Formula & Space group & System & measured & Method & Remark & Result \\
\hline
Ba2CoO4 & Pnma & neutral Ba vacancy (9-fold site), 28-atom cell & - & DFT (PBEsol) & not the ground state & mean radial displacement of the defect's first coordination shell (positive outward) 0.105 Å; largest displacement magnitude among host-lattice atoms 0.400 Å \\
cesium aluminate (CsAlO2) & I41/amd & Hg_Al, under -1% of biaxial strain in the (001) plane, 1 in 8 & - & LAK & doubtful: it includes the strain energy of another functional's geometry & substitution energy 10.70 eV \\
AlSb & F-43m & - & band gap 1.58 eV (zincblende, 300 K) & DFT (r2SCAN) & - & calculated band gap Eg 1.49 eV \\
Ti2SiGe & Pmn21 & (100) surface plane, 7.3 Å film & - & BLYP & - & mean density of states in a window of roughly ±0.2 eV centred on EF 0.728 states/eV per atom \\
Mg4CdO5 & Immm & (010) surface plane, 8.7 Å film & - & DFT (PBEsol) & - & ionisation energy 5.03 eV \\
Sc3InN4 & Pm-3m & neutral In-on-Sc antisite, 32-atom cell, from the pure elements & - & DFT-LDA & doubtful: it includes the strain energy of another functional's geometry & formation energy E_f 4.53 eV \\
In8Se5S3 & - & 2D sheet & - & MACE-MPA-0 (machine-learned potential) & - & ΔEf -0.53 eV per atom \\
YScSiO5 & C2 & - & - & DFT (r2SCAN) & - & ΔEf -3.61 eV per atom \\
NbMn & Cmmm & - & - & PET-OMat-S (machine-learned potential) & - & VRH shear modulus G 66.99 GPa; Hill-averaged Young's modulus 175.7 GPa \\
β-indium monoselenide & - & - & band gap 1.27 eV (300 K, optical absorption) & r2SCANh+D4 & - & calculated direct gap Eg,dir 1.297 eV \\
Zr3Si3N8 & C2 & - & - & DFT (PBE) & - & atomic volume 12.1 A^3/atom \\
lanthanum yttrium oxide (LaYO3) & P3m1 & (11-20) surface plane, 7.6 Å film & - & DFT (PBE) & - & ionisation energy 4.19 eV \\
PdSn4 & Ccce & (110) surface plane, 11.2 Å film & - & WC & doubtful: it includes the strain energy of another functional's geometry & surface energy σ 0.75 J/m2 \\
CoNiSi2 & P21 & neutral Ni-on-Co antisite, 32-atom cell & - & DFT (r2SCAN) & - & mean density of states in a window of roughly ±0.4 eV centred on EF 0.337 states/eV per atom \\
FeB-type titanium monosilicide & - & Ti_i^×, 32-atom cell, Ti-rich & - & DFT (PBEsol) & doubtful: it includes the strain energy of another functional's geometry & formation energy E_f 5.09 eV \\
TiNbO4 & P21/c & (001) surface plane, 7.6 Å film & - & DFT (PBE) & - & mean density of states in a window of roughly ±0.2 eV centred on EF 0.375 states/eV per atom; spin polarization around the Fermi energy 75.65 % \\
IrPtO4 & Pmmm & - & - & DFT (PBE) & - & atomic volume 11.1 A^3/atom \\
zirconium (Zr) & - & (10-10) thin film, about 11 Å thick, with Ti for the outermost Zr & - & DFT-LDA & - & net magnetization 0.00 μB per atom \\
CoNi2Sn2S2 & C2/m & - & - & DFT (PBE) & doubtful: it includes the strain energy of another functional's geometry & energy of mixing ΔE_mix (reference states: Ni3Sn2S2 and Co3Sn2S2, both in space group R-3m) 14.72 meV/atom \\
YHg & Pm-3m & (110) surface plane, 10.4 Å film & - & optB88-vdW & doubtful: it includes the strain energy of another functional's geometry & surface energy σ 1.06 J/m2 \\
TiSi3O8 & Immm & As_O (site 2 of 3), 1 in 24 & - & DFT (PBEsol) & - & total magnetization of the cell 1 Bohr magnetons; maximum site-projected spin moment 0.282 Bohr magnetons \\
Ag5SnPbO6 & P312 & neutral O vacancy, 26-atom cell, from the pure elements & - & MACE-MPA-0 (machine-learned potential) & - & formation energy E_f 1.90 eV \\
RbMg2AsS & I-4m2 & - & - & DFT (PBE) & - & unit cell dimension a 4.657 Å; c lattice constant 14.34 Å; crystal density 2.575 g/cc; avg. NN distance rNN 2.607 Å; average nearest-neighbor distance around Rb (CN = 4) 3.293 Å \\
In2GaAl2P5 & R3m & (11-20) surface plane, 6.0 Å film & - & DFT (PBEsol) & - & electron affinity (EA) 4.94 eV \\
HCdOCl & P63mc & (11-20) surface plane, 5.5 Å film & - & DFT (r2SCAN) & - & electron affinity (EA) 4.13 eV \\
alpha-molybdenum ditelluride & - & 2D sheet, 1 layer & bulk MoTe2 (P63/mmc): smallest direct gap 1.03 eV (room-temperature photoluminescence) & GLLB-SC & - & calculated direct gap Eg,dir 1.613 eV \\
BaSr2Ti3O9 & P4/mmm & neutral Ba-on-Sr antisite, 30-atom cell, from the pure elements & - & MACE-MPA-0 (machine-learned potential) & - & formation energy E_f 0.42 eV \\
HfTiSi2 & Pmn21 & V_Hf^×, 32-atom cell & - & DFT (PBEsol) & - & mean density of states in a window of roughly ±0.4 eV centred on EF 0.440 states/eV per atom \\
monoclinic Cr3Se4 & - & (001) surface plane, 11.4 Å film & - & DFT (PBEsol) & - & mean density of states in a window of roughly ±0.2 eV centred on EF 0.402 states/eV per atom; spin polarization around the Fermi energy 94.89 %; maximum site-projected spin moment 3.617 Bohr magnetons \\
calcite (calcium carbonate) & - & Li_i^×, 40-atom cell & - & PBE0@PBE & doubtful & calculated maximum gap around the Fermi energy 3.587 eV \\
GeBiTe2 & R-3m & neutral Te-on-Ge antisite, 28-atom cell, from the pure elements & - & DFT (PBE) & doubtful: it includes the strain energy of another functional's geometry & formation energy E_f 0.55 eV \\
SnGeTe2 & Cm & (010) surface plane, 8.6 Å film & - & LAK & doubtful: it includes the strain energy of another functional's geometry & surface energy σ 0.07 J/m2 \\